First-principles data

We ran DFT-PBE on GeSiN2O (Cm) (+1.5% uniaxial deformation along [010]) and found that its conduction-band effective mass is 0.45 m_e. In experiments on Si0.5Ge0.5 (diamond-type random alloy, Fd-3m), the highest zone-centre phonon is 490 cm⁻¹ (film, 300 K, Raman scattering). We ran DFT-PBE on SiGe (Imm2) (under biaxial strain of -1% in the (001) plane) (remark: without LO-TO splitting) and found that its highest optical phonon frequency at Γ is 475 1/cm. We ran PW91 on Al2AsSb (R3m) and found that its harmonic mean of the directional hole effective masses is 0.203 m_e. We ran hybrid DFT (HSE06) on a sheet of GdLaBr6 (on the lattice of GdYBr6) and found that its ionisation energy is 8.42 eV. When Mo0.5W0.5Se2 (monolayer, P63/mmc) is measured, the optical gap is 1.57 eV (monolayer, 300 K, photoluminescence). When WMoSe4 (Pmma) (+2% biaxial strain in the (100) plane, other dimensions held) is calculated with HSE06@PBE, the calculated bandgap energy is 1.18 eV. In the lab, SnS2 (CdI2 type (C6), P-3m1) shows a smallest direct gap of 2.88 eV (direct transition, optical absorption). When stannic sulfide (I-42d) is calculated with GW (G0W0@PBE), the calculated minimum direct band gap is 2.946 eV. When Ca2WMoO8 (C2) (-2.4% uniaxial deformation along [010]) is calculated with PET-MAD-S 1.6+D3(BJ) (machine-learned potential), the strain energy is 0.623 meV atom⁻¹ and the applied uniaxial stress (σ > 0 for tension) is -0.426 GPa. We ran MACE-MPA-0 (machine-learned potential) on CaAl2HfO6 (P4/mmm) (remark: without LO-TO splitting) and found that its highest optical phonon frequency at Γ is 821 1/cm.